DFT results

Th-Fe-Al compound ThFe₄Al₈ in I4/mmm
functional: DFT (r2SCAN)
formation energy per atom: -0.35 eV per atom

Ti-Mn-Al compound Ti₉Mn₉Al₂ in P4₂/m
functional: DFT (PBEsol)
theoretical density: 6.24 g/cc
formation energy with respect to competing phases: 52 meV atom⁻¹
electronic DOS g(EF): 0.95 per eV per atom

magnesium zinc sulfide MgZn₃S₄ in Pmc2₁
functional: DFT (r2SCAN)
formation energy per atom: -0.98 eV per atom

Sr₂HI₂ in P4̄m2
functional: rev-vdW-DF2
remark: the magnetic order is undecided
largest atomic magnetic moment: 0.06 μ_B
magnetisation μ0M: 0.08 T

germanium disulfide in I4̄2d
functional: hybrid DFT (HSE06)
average volume per atom: 48.6 Å³ per atom
experiment: GeS2 (P21/c): volume 25.78 Å³/atom (diffraction)

cobalt tin niobium oxide CoSnNbO₆ in P3̄1m
functional: r2SCAN+U+rVV10
theoretical density: 6.41 g/cc
formation energy with respect to competing phases: 127 meV atom⁻¹

Mn-Fe compound Mn₄Fe in I4/m
functional: DFT (r2SCAN)
theoretical density: 7.05 g/cc
formation energy with respect to competing phases: 25 meV atom⁻¹
cohesive energy of the solid: 3.49 eV per atom
electronic DOS g(EF): 0.54 per eV per atom

Na-In compound NaIn₃ in Pnma, (102)-oriented surface
functional: DFT (r2SCAN)
workfunction: 3.43 eV

magnesium telluride in P4₂/mnm
functional: r2SCAN+rVV10
theoretical density: 3.63 g/cc
formation energy with respect to competing phases: 38 meV atom⁻¹
cohesive energy of the solid: 3.15 eV per atom
experiment: MgTe (phase not stated): cohesive energy 2.86 eV per atom (heats of formation); MgTe (wurtzite, P63mc): density 3.85 g/cm³

MoMn4C2 in C2/c, (20-1) surface
functional: DFT (r2SCAN)
workfunction: 4.02 eV

Sn₂VO₃(BO₃) in P2₁
functional: r2SCAN+rVV10
magnetic moment: 0.00 μB per atom

SrCu₃SbO₅ in C2/m
functional: DFT (r2SCAN)
theoretical density: 5.41 g/cc
formation energy with respect to competing phases: 135 meV atom⁻¹
cohesive energy of the solid: 4.40 eV per atom

BaY2Mg2C3 in R-3m
functional: DFT (r2SCAN)
remark: the magnetic order is undecided
largest atomic magnetic moment: 0.26 μ_B
magnetisation μ0M: 0.08 T
absolute DOS spin polarization at EF: 9 %
energy advantage of parallel spin alignment over the best alternative arrangement: -3 meV per magnetic atom

KBC₂O₆ in C2, (101̄)-oriented surface
functional: DFT (r2SCAN)
surface energy per unit area: 0.60 J m-2

SrHfS4 in P21, (111) surface
functional: r2SCAN+rVV10
remark: perhaps lowered by a distortion
surface energy per unit area: 0.69 J m-2

Nb-V-Mn compound Nb₃V₂Mn₇ in R3m
functional: r2SCAN+DMFT at 600 K with a fixed double counting
proportion of states on the magnetic ions at the poorer edge of the DMFT band gap, defined as 0 if the gap is absent or set by a broad band: 0.00 %